Simulation summary

r²SCAN run on Pt3Ba2H12 (I4/mmm, no. 139) finished: volume = 12.1 Å³ per atom
r2SCAN+U run on yavapaiite (ferric potassium sulfate) finished: volume = 13.8 Å³ per atom [expt.: volume 13.74 Å³/atom (diffraction)]